- Tm6IO12 (space group #148): r²SCAN (remark: 4f levels left out) calculated Eg 0.00 eV
- Cs2Th2Se5 (space group Cmce): HSE06 calculated Eg 1.47 eV
- Hf2CSb (space group #194): HSE06 with spin-orbit coupling calculated Eg 0.00 eV
- RbLiMoO4 (space group #9): HSE06 calculated Eg 6.14 eV
- ZnBe3Te4 (space group #215): HSE06 calculated Eg 2.71 eV
- tetragonal Ba2YTaO6: G0W0 with spin-orbit coupling calculated Eg 5.52 eV; vs lab value: Ba2YTaO6 (Fm-3m): band gap 4.6 eV (powder, diffuse reflectance)
- RbCu2S3 (space group C2/m): r2SCANh calculated Eg 1.30 eV
- CuRhTe4 (space group #10): r2SCAN0 calculated Eg 0.00 eV
- Sc5MgCo4 (space group #166): r²SCAN calculated Eg 0.00 eV
- R-Nb2O5 (space group C2/m): HSE06 calculated Eg 3.86 eV; vs lab value: Nb2O5 (phase not stated): band gap 3.49 eV
- LiLa2SbO6 (space group #14): HSE06 calculated Eg 6.00 eV
- CsGe3As3 (space group Pnma): DD-r2SCANH with spin-orbit coupling calculated Eg 1.49 eV
- Sr6ZrSe8 (space group #225): G0W0 with spin-orbit coupling calculated Eg 3.36 eV
- SbAsTe3 (space group #12): HSE06 calculated Eg 0.49 eV
- ordered CdTe0.2S0.8 (space group #156): HSE06 calculated Eg 0.56 eV; vs lab value: CdTe0.2S0.8 (alloy, wurtzite, P63mc): optical gap 2.0 eV (film, direct allowed transition, optical transmission)
- Co2Sc2O3Se2 (space group #71): r²SCAN calculated Eg 0.00 eV
- Na2CdCl4 (space group #55): r2SCAN+rVV10 calculated Eg 4.35 eV
- CuZnP4O12 (space group #15): r2SCAN+U calculated Eg 2.60 eV
- wurtzite LiCl: HSE06 calculated Eg 7.41 eV; vs lab value: LiCl (NaCl structure, Fm-3m): band gap 9.5 eV (approximate value)
- CeMo6S8 (space group #148): r2SCAN+rVV10 calculated Eg 0.00 eV
- TiRe2 (space group #139): r²SCAN calculated Eg 0.00 eV
- LaVOTe2 (space group #12): HSE06 calculated Eg 0.00 eV
- Mg3Ag7Hg2 (space group #12): r²SCAN calculated Eg 0.00 eV
- beta-SiB3: HSE06 calculated Eg 2.18 eV; vs lab value: band gap 2.0 eV (diffuse reflectance)